DFT results

HSE06+D3 run on Cs2SnP2Se6 in P2_1/c, #14 finished: computed band gap E_g = 2.8 eV [observed: band gap 2.06 eV (monoclinic)]
vdW-DF2 run on 1T-titanium(IV) selenide in P-3m1, #164 finished: computed band gap E_g = 0.0 eV [observed: band gap 0.08 eV (1T, normal state (1x1x1), 300 K, ARPES)]
B3LYP run on chalcopyrite CuAlS2 in I-42d finished: computed band gap E_g = 3.4 eV [observed: band gap 3.35 eV (chalcopyrite)]
rev-vdW-DF2 run on Dy2S3 in Pnma (remark: 4f levels left out) finished: computed band gap E_g = 0.7 eV [observed: band gap 1.77 eV (orthorhombic)]
vdW-DF2 run on NaInO2 in R-3m finished: computed band gap E_g = 1.7 eV [observed: band gap 3.9 eV (rhombohedral delafossite, powder, diffuse reflectance spectroscopy)]
evGW0 run on CsCl-type TlBr in Pm-3m, on the r2SCAN+rVV10 structure finished: computed band gap E_g = 3.4 eV [observed: band gap 2.7 eV]
HSE06, corrected for spin-orbit coupling run on PbCu2O2 in C2/c, #15 finished: computed band gap E_g = 1.7 eV [observed: band gap 1.7 eV (powder, optical measurement)]
vdW-DF-cx run on K2AgVS4 in Fddd, #70 finished: computed band gap E_g = 1.3 eV